With PBEsol, we obtain for a 2D sheet of WMoTe4 a lowest optical phonon at the zone centre (negative if imaginary) of 73.92 cm⁻¹.
Calculations on a 2D sheet of VHfS2Se2 with PBEsol yield a density of states within about 0.2 eV of the Fermi level of 0.447 states/eV per atom, a spin polarisation near the Fermi level of 73.98 % and a largest spin moment on one atom of 1.087 μB.
With PBE, we obtain for CaF2-type NiSi2 (+2.4% strain applied along the [001] axis) (remark: without LO-TO splitting) a top optical phonon of 324 cm-1.
Calculations on Ni2Pt2GeSi3 in Pm (under uniaxial strain of +1.6% in the [010] direction, other dimensions fixed) with PBE yield an energy relative to the unstrained cell of 2.311 meV/atom and a uniaxial stress, positive in tension of 3.222 GPa.
Calculations on La2MnSiO6 in P-1 with SevenNet-l3i5 (machine-learned potential) (remark: not the ground state; without LO-TO splitting) yield a top optical phonon of 713 cm-1.
Calculations on BeSc2P2S in P-6m2 with revPBE yield a calculated band gap of 0.46 eV.
With PBE, we obtain for HfSiC2 in P6_3mc a lowest optical phonon at the zone centre (negative if imaginary) of 18.72 cm⁻¹.
Calculations on ZrPtSb2Cl2 in P2/m with r2SCAN (remark: doubtful) yield a density of states within about 0.2 eV of the Fermi level of 0.241 states/eV per atom.
With PBE, we obtain for Zr10Al3As3 in P-62m a volume of 20.2 Å³/atom.
Calculations on K2NiSn2O6 in C2221 with PBE+U yield an energy of formation of -1.73 eV/atom.
Experimentally, MgTa2O6 (P42/mnm) has an optical gap of 4.28 eV (at an unstated temperature, from the absorption edge in transmission, on a single crystal). Calculations on trirutile MgTa2O6 (+1.6% strain applied along the [001] axis) with PBEsol yield a calculated band gap of 2.87 eV.
Calculations on Rb3NiSb4 in Cmcm with PBE yield a volume of 40.8 Å³/atom.
Calculations on NaZnP in P4/nmm (+1.5% strain applied along the [001] axis) with PET-OMAD-S (machine-learned potential) yield an energy relative to the unstrained cell of 0.814 meV/atom and a uniaxial stress, positive in tension of 0.900 GPa.
Calculations on ScGa2AlS6 in R3 with SevenNet-l3i5+D3(BJ) (machine-learned potential) yield a shear modulus (Hill average) of 27.95 GPa, a Young's modulus (Hill average) of 76.18 GPa, an elastic constant C11 of 146.4 GPa, an elastic constant C12 of 78.17 GPa, an elastic constant C13 of 60.41 GPa and an elastic constant C33 of 144.1 GPa.
Calculations on Ti2NbAlC2 in P3m1 with SevenNet-0 (machine-learned potential) (remark: without LO-TO splitting) yield a top optical phonon of 646 cm-1.
Calculations on LaZn3PAs2 in P-6m2 with PET-MAD-S 1.6 (machine-learned potential) yield an elastic constant C11 of 70.37 GPa, an elastic constant C12 of 47.44 GPa, an elastic constant C13 of 10.57 GPa, an elastic constant C33 of 180.8 GPa and an elastic constant C44 of -1.38 GPa.
With rigid-ion Morse (force field), we obtain for Ca2ZrTiO6 in P4/mmm a shear modulus (Hill average) of 98.00 GPa, a Young's modulus (Hill average) of 248.9 GPa, an elastic constant C11 of 311.7 GPa, an elastic constant C12 of 140.0 GPa, an elastic constant C13 of 87.24 GPa and an elastic constant C33 of 368.8 GPa.
Calculations on ZrMoN2 in P-3m1 (on the lattice of TiMoN2) with PBEsol yield a density of states within about 0.2 eV of the Fermi level of 0.298 states/eV per atom and a mean Fermi velocity of 3.923 10⁵ m/s.
With MACE-MPA-0 (machine-learned potential), we obtain for Ni2InSb in P2_1 (4 GPa) a volume of 16.1 Å³/atom.
With r2SCAN+rVV10, we obtain for ScB3As4 in Imm2 (at 3 GPa) a density of states within about 0.2 eV of the Fermi level of 0.480 states/eV per atom.
With PBE, we obtain for ScInN2 in P4/mmm (1.5 GPa) a volume of 12.2 Å³/atom.
Calculations on Zr2Ti2Si3Ge in Pm (+2.4% biaxial strain parallel to (100), zero out-of-plane strain) with LDA yield a calculated band gap of 0.00 eV.
With PBE, we obtain for ZrTi3Si4 in Cc (+0.75% (001) biaxial strain) a density of states within about 0.4 eV of the Fermi level of 0.418 states/eV per atom, an energy relative to the unstrained cell of 1.642 meV/atom and a mean in-plane stress, positive in tension of 2.225 GPa.
In experiments on CdTe (sphalerite, F-43m), the band gap is 1.5 eV (at Γ). With r2SCAN+rVV10, we obtain for CdTe in P3m1 a calculated smallest direct gap of 1.441 eV.
With LDA, we obtain for In6AlP2As5 in Cm a calculated band gap of 0.00 eV.
Calculations on LiPTeO6 in Imma with r2SCAN (remark: doubtful) yield a hole mass (harmonic mean over directions) of 2.107 m_e.
Calculations on Zn3InScO6 in R3m with LDA yield a volume of 12.0 Å³/atom.
With PBE, we obtain for TaVCSi in R3m an energy of formation of -0.41 eV/atom.
With PBE+U, we obtain for CuZnFeF6 in P42nm an energy of formation of -2.33 eV/atom.
With r2SCAN+rVV10, we obtain for a sheet of Hf2ZrS2Se4 (+1.5% uniaxial strain in its plane, at right angles to a shortest lattice vector) (remark: doubtful) a mean electron mass of 0.44 m_e.
With PBE, we obtain for rock salt CrN (remark: not the ground state) an elastic Debye temperature of 651.5 K.
Measurements on InSe (rhombohedral, R3m) find a density of 5.59 g/cm³. Calculations on monoclinic InSe in C2/m with r2SCAN+D3(BJ) yield a lattice constant a of 11.73 Å, a lattice constant b of 4.104 Å, a lattice constant c of 4.760 Å, a density of 5.991 g/cm³, a mean distance to the nearest neighbour of 2.677 Å and a β of the conventional cell of 110.3 °.